Calculated properties

When BaSrTiSnO6 in P4mm (superlattice with a 1 + 1 repeat) is calculated with DFT-PBEsol (remark: doubtful), the electron effective mass is 0.65 m₀. We ran AM05 on ordered SrSe0.5S0.5 in P4/mmm (superlattice with a 1 + 1 repeat) (remark: doubtful) and found that its electron effective mass is 0.39 m₀. When LiAgTa2O6 in R-3 (superlattice with a 2 + 2 repeat) is calculated with DFT-PBEsol, the electron effective mass is 0.53 m₀. When ZrSnS3Te in P2_1 (superlattice with a 4 + 4 repeat) is calculated with DFT-PBEsol, the electron effective mass is 0.95 m₀. We ran SCAN on rock-salt CaTe in Fm-3m and found that its electron effective mass is 0.36 m₀. When Cs2Sn2IBr4Cl in P4/mmm (superlattice with a 1 + 1 repeat) is calculated with DFT (r2SCAN), the electron effective mass is 0.14 m₀. When cubic perovskite LaScO3 in Pm-3m is calculated with DFT (r2SCAN), the electron effective mass is 0.76 m₀. When ScInGa2O6 in P-3m1 (1 + 1 superlattice) is calculated with DFT-PBEsol, the electron effective mass is 0.31 m₀. We ran DFT (r2SCAN) on NaSbSe2 in Pmmn (remark: doubtful: the gap is so narrow that the bands may be inverted) and found that its electron effective mass is 0.06 m₀. When WS2 in P6_3/mmc is calculated with rev-vdW-DF2, the electron effective mass is 0.53 m₀. When LaScAl2O6 in P4/mmm (2 + 2 superlattice) is calculated with DFT (r2SCAN), the electron effective mass is 0.95 m₀. When Hf2GeSiO8 in Cmmm is calculated with DFT-PBEsol, the electron effective mass is 0.41 m₀. We ran DFT-PBE on BaSrTi2O6 in P4/mmm (superlattice with a 1 + 1 repeat) and found that its electron effective mass is 0.57 m₀. When Mo4SeTe7 in Pm is calculated with rev-vdW-DF2 (remark: doubtful), the electron effective mass is 0.53 m₀. We ran rev-vdW-DF2 on WMoSeSTe2 in P3m1 (2 + 2 superlattice) (remark: doubtful: the gap is so narrow that the bands may be inverted) and found that its electron effective mass is 0.99 m₀. We ran GLLB-SC on wurtzite GaAs in P6_3mc and found that its electron effective mass is 0.05 m₀. Experimentally, GaAs (zinc blende, F-43m) has an electron mass of 0.067 m_e (literature value). We ran DFT-PBE on Al2Ga2P3As in Amm2 (superlattice with a 1 + 1 repeat) (remark: doubtful) and found that its electron effective mass is 0.19 m₀. We ran DFT (LDA) on SnGeSeTe in Pm (remark: doubtful) and found that its electron effective mass is 0.21 m₀. When In3GaTe2S2 in P3m1 is calculated with rev-vdW-DF2 (remark: doubtful: the gap is so narrow that the bands may be inverted), the electron effective mass is 0.25 m₀. When ZnSnO2 in P4/nmm (superlattice with a 2 + 2 repeat) is calculated with DFT (LDA), the electron effective mass is 0.31 m₀. We ran DFT (r2SCAN) on hexagonal InGaO3 in P63/mmc and found that its electron effective mass is 0.23 m₀. We ran PBE+D3(BJ) on AlPS2Se2 in P-4 and found that its electron effective mass is 0.78 m₀. When ordered Ba0.5Sr0.5O2 in Amm2 (superlattice with a 1 + 1 repeat) is calculated with PBE+D3, the electron effective mass is 1.03 m₀. When KNaLi2Te2 in Pccm (superlattice with a 2 + 2 repeat) is calculated with DFT-PBEsol, the electron effective mass is 0.23 m₀.